Simulation summary

Task: estimate the rev-vdW-DF2 result for B$_6$N$_5$P [P$\bar{6}$m2, #187] (at 2 gigapascals) (remark: doubtful: the gap is so narrow that the bands may be crossed or inverted).
Answer: theoretical E$_g$ (direct) 0.045 eV

Q: What does GW (G₀W₀@PBE) give for ordered Ga$_{0.5}$Al$_{0.5}$As$_{0.25}$P$_{0.75}$ [Fmm2, #42] (uniaxial strain ε = +1% along [010])?
A: The theoretical E$_g$ (direct) is 2.109 eV.

Task: estimate the rSCAN result for ordered Sn$_{0.5}$Ge$_{0.5}$O$_2$ [Pmmm, #47].
Answer: theoretical E$_g$ (direct) 0.960 eV

Task: estimate the vdW-DF-cx result for Sc$_2$Al$_2$BN$_5$ [R3m, #160].
Answer: theoretical E$_g$ (direct) 2.116 eV

Q: What does HSE06 give for germanium(IV) sulfide [P4$_2$/nmc, #137]?
A: The theoretical E$_g$ (direct) is 2.422 eV.

Task: estimate the r2SCAN result for MgZn3O4 [Cm] (+2.4% biaxial strain in the (100) plane, other dimensions held).
Answer: theoretical E$_g$ (direct) 1.744 eV
As measured, MgZn3O4 (alloy, P63mc) has a band gap of 3.83 eV (film, optical absorption).

Task: estimate the LDA result for AgCu$_3$O$_2$ [Cmce, #64] (-2% (001) biaxial strain).
Answer: theoretical E$_g$ (direct) 0.482 eV

Task: estimate the HSE06@PBE result for Mg$_3$CdZn$_2$Te$_6$ [Pm, #6].
Answer: theoretical E$_g$ (direct) 2.059 eV

Task: estimate the r2SCAN result for BC$_2$N [Pmm2, #25].
Answer: theoretical E$_g$ (direct) 2.151 eV

Task: estimate the GW (G₀W₀@PBE) result for ScAl3O6 [R3].
Answer: theoretical E$_g$ (direct) 7.958 eV

Task: estimate the HSE06@PBE result for Ge2O3H2 [R-3] (+1.5% shear strain between [11-20] and [1-100]).
Answer: theoretical E$_g$ (direct) 6.375 eV

Q: What does HSE06@PBE give for W3MoS8 [Pmm2] (+0.8% biaxial strain in the (010) plane)?
A: The theoretical E$_g$ (direct) is 2.016 eV.
Experiment gives Mo0.25W0.75S2 (alloy, P63/mmc) an optical gap of 1.9 eV (1 layer, reflectance contrast at room temperature).

Task: estimate the PBEsol result for ordered Si$_{0.5}$Ge$_{0.5}$ [Ama2, #40].
Answer: theoretical E$_g$ (direct) 0.359 eV

Q: What does PBE give for ordered Cd$_{0.5}$Mg$_{0.5}$S$_{0.5}$Se$_{0.5}$ [P3m1, #156]?
A: The theoretical E$_g$ (direct) is 1.185 eV.

Q: What does PBE give for ordered PbS$_{0.75}$Se$_{0.125}$Te$_{0.125}$ [R$\bar{3}$m, #166]?
A: The theoretical E$_g$ (direct) is 0.520 eV.

Task: estimate the HSE06@PBE result for γ-alane.
Answer: theoretical E$_g$ (direct) 4.446 eV
Measurements on AlH3 (R-3c) find an optical gap of 3.72 eV (powder, UV-vis diffuse reflectance absorption edge).